First-principles data

crystal, symmetry, system, functional, remark, result, lab value
rhombohedral barium titanium oxide, -, [11-20] axis strained uniaxially by +2.25%, PBEsol, -, atomic volume 12.9 A^3/atom, unstrained BaTiO3 (R3m): volume 12.85 Å³/atom (diffraction)
rhombohedral germanium carbide, R-3m, "biaxially strained by +3% in the (10-10) plane, cell otherwise fixed", r²SCAN, -, strain-induced change in total energy 27.94 meV per atom; avg. in-plane stress (+ = tension) 11.39 GPa, -
orthorhombic In4 N1 P2 Sb1, Pmm2, -, mBEEF, doubtful: it includes the strain energy of another functional's geometry, ΔEf -0.07 eV/atom, -
cubic Nb6 Ni1 Pt1, Pm-3, -, PET-OMat-S (machine-learned potential), without LO-TO splitting, top zone-centre optical mode 292 cm-1, -
tetragonal Cs1 Na2 S4 Sb1, I-42m, -, SOGGA11, doubtful: it includes the strain energy of another functional's geometry, ΔEf -0.61 eV/atom, -
rhombohedral Al2 B1 Ga2 P5, R3m, -, PBEsol, -, polycrystalline transverse sound velocity 4.055 km/s; Debye temperature from elastic constants 507.1 K, -
MgCuPd2, P4/mmm, on the lattice of MgPtPd2, rVV10, -, density of states N(E) averaged over approximately EF ± 0.2 eV 0.426 states/eV per atom; average vF 6.422 10⁵ m/s, -
α-arsenic(III) telluride, -, [001] axis strained uniaxially by -1.5%, HSE06+D3(BJ), -, atomic volume 26.3 A^3/atom, "unstrained As2Te3 (C2/m): volume 28.35 Å³/atom (300 K, diffraction)"
tetragonal Ga8 N1 P7, P-4m2, -, r²SCAN, -, ρ 4.324 g/cm³; average nearest-neighbor distance 2.237 angstrom; cell parameter a 7.553 angstrom; c-axis lattice parameter 5.308 angstrom; mean first-shell distance at the Ga site 2.280 angstrom, -
gamma-H2CdO2, -, -, r2SCAN+D3(BJ)-ATM, -, atomic volume 9.9 A^3/atom, volume 9.85 Å³/atom (diffraction)
HfPt2Ge3, Pm, -, HSE06, -, atomic volume 19.0 A^3/atom, -
BaZnGa3, I4mm, -, HISS, -, density of states N(E) averaged over approximately EF ± 0.2 eV 0.286 states/eV per atom, -
rhombohedral Cd1 Se2 Te2 Zn3, R3m, [11-20] axis strained uniaxially by +1.5%, HSE06, -, cell parameter a 4.251 angstrom; c-axis lattice parameter 42.00 angstrom; ρ 5.415 g/cm³; average nearest-neighbor distance 2.564 angstrom; shortest Te–neighbor distance in the first coordination shell 2.633 angstrom; longest Te bond length in the first coordination shell 2.758 angstrom, -
rhombohedral Ca1 O6 Sn1 Y2, R3, biaxially strained by +3% in the (10-10) plane, r2SCAN+rVV10, -, atomic volume 14.2 A^3/atom, -
orthorhombic Nb3 Pt2 Ta5, Amm2, -, r2SCAN+D3(BJ)+SOC, -, atomic volume 17.1 A^3/atom, -
rhombohedral C1 O1 Ru2, R3m, -, LDA, -, atomic volume 10.3 A^3/atom, -
rhombohedral La4 Sc1, R-3m, at p = 1 GPa, HSE03, -, theoretical band gap Eg 0.00 eV, -
Ba4SnSiTe8, Pm, -, PBEsol, doubtful, direction-averaged optical dielectric constant 8.531; mean long-wavelength refractive index 2.921, -
tetragonal Ga1 Ge1 Mn1, P4/nmm, biaxially strained by -3.6% in the (100) plane, r2SCAN+SOC, -, theoretical band gap Eg 0.00 eV, -
tetragonal Mo3 Nb5, P4/mmm, -, r2SCAN+D3(BJ)-ATM, -, theoretical band gap Eg 0.00 eV, -
orthorhombic Hg1 Se1 Sn1, Cmme, at p = 6 GPa, HSE06, -, density of states N(E) averaged over approximately EF ± 0.2 eV 0.122 states/eV per atom, -
tetragonal Mg1 P2 Pb1, I-42d, -, PBEsol, -, effective mass of electrons 0.06 mₑ, -
tetragonal At3 Ga2, I41/amd, -, r²SCAN, -, theoretical band gap Eg 0.00 eV, -
wurtzite boron phosphide, -, [0001] axis strained uniaxially by -3.6%, r²SCAN, -, theoretical band gap Eg 1.06 eV, unstrained BP (F-43m): band gap 2.1 eV (indirect)
LiBeZrAu, F-43m, -, revTPSS, -, ΔEf -0.23 eV/atom, -
tetragonal Al3 Fe2 Mn1, P4/mmm, at p = 12 GPa, r²SCAN, -, density of states N(E) averaged over approximately EF ± 0.2 eV 0.775 states/eV per atom; spin polarization around the Fermi energy -70.16 %; maximum spin magnetic moment on a single atom 2.609 Bohr magnetons, -
triclinic Ca1 Sn1 Te2, P1, -, PET-MAD-S 1.6 (machine-learned potential), -, atomic volume 32.5 A^3/atom, -
hexagonal Cd1 Ti1, P-6m2, -, HSE12, -, density of states N(E) averaged over approximately EF ± 0.2 eV 0.392 states/eV per atom, -
TiPtS2Se2, P-3m1, at 6 GPa, rVV10, -, density of states N(E) averaged over approximately EF ± 0.2 eV 0.249 states/eV per atom, -
Al3In5, Amm2, -, rev-vdW-DF2, doubtful: it includes the strain energy of another functional's geometry, mixing energy relative to Al and In in the P63/mmc structure 144.1 meV per atom, -
SrBeAsH, P3m1, -, HSE06, -, theoretical band gap Eg 2.17 eV, -
Ca2PdNiZn, Imm2, +3% biaxial strain in the (001) plane, r2SCAN+rVV10, -, density of states N(E) averaged over approximately EF ± 0.2 eV 0.471 states/eV per atom; strain-induced change in total energy 10.75 meV per atom; avg. in-plane stress (+ = tension) 2.870 GPa, -